ordered In₀.₅Ga₀.₅Sb (P3m1, No. 156); SevenNet-0 (machine-learned potential); lowest optical-branch frequency at the BZ center (negative for an imaginary mode): 41.33 1/cm
MnFePtCo (P4mm); DFT-PBE; density of states within about 0.2 eV of the Fermi energy: 0.670 states/eV per atom; avg. Fermi velocity vF: 3.056 10⁵ m/s; spin polarisation near the Fermi level: -55.89 %; highest spin moment of any atom: 3.550 Bohr magnetons
Bi₂MnAlO₆ (R3, No. 146); DFT-PBEsol; net magnetic moment μ: 0.4 μB per atom
zinc blende aluminum arsenide; revTPSS (remark: doubtful: it includes the strain energy of another functional's geometry); enthalpy of formation: -0.5 eV/atom [experiment: formation enthalpy = -120 kJ/mol (298 K, thermochemical tables)]
InSn (I-4m2); DFT-r2SCAN; density of states within about 0.4 eV of the Fermi energy: 0.493 states/eV per atom
calcium magnesium silicide (CaMgSi), film, in (010) orientation,, about 9 Å thick; DFT-PBEsol; calculated direct gap Eg,dir: 0.370 eV
MgCdZnO3 (P3m1), (11-20) surface, 9.4 Å film; HSE06@PBE; conduction band minimum below the vacuum level: 4.2 eV
BiSbSeTe₂ (R3m, No. 160), 2D form, 3 layers; optB86b-vdW (remark: doubtful); conduction band minimum below the vacuum level: 4.6 eV
SnGe₂SeTe₂ (112̄0) surface (P3m1, No. 156), 8.4 Å film; DFT-PBE; conduction band minimum below the vacuum level: 3.8 eV
thenardite (sodium sulphate) (Fddd, No. 70); DFT (LDA); calculated band-gap energy: 4.6 eV
xenotime-type lutetium phosphate; DFT-PBEsol; calculated band-gap energy: 5.9 eV [experiment: optical gap = 8.6 eV (host exciton creation energy)]
Mg₂PtSi (P6₃/mmc, No. 194), Ni-on-Pt substitution, 1 in 8; DFT (LDA); density of states within about 0.4 eV of the Fermi energy: 0.237 states/eV per atom
strontium sulfide (SrS), film, in (001) orientation,, about 9 Å thick, with Pb for the outermost Sr; DFT-r2SCAN; valence band maximum below the vacuum level: 4.6 eV
In3PAsSb (Cm), S substituting for Sb, 16.7% S; DFT-r2SCAN; a-axis lattice constant: 14.48 Å; length of lattice vector b: 4.354 Å; cell parameter along the c axis: 6.180 Å; ⟨dNN⟩ (dopant site, 4-fold coordination): 2.704 Å; change in cell volume per atom: -0.599 %
manganese dioxide (MnO₂), film, in (100) orientation,, about 9 Å thick; DFT-r2SCAN (remark: not the ground state); conduction band minimum below the vacuum level: 6.8 eV
Pt₂Al₃ (101̄0) surface (P3̄m1, No. 164), 11.0 Å film; DFT-PBEsol; E_vac − EF: 4.7 eV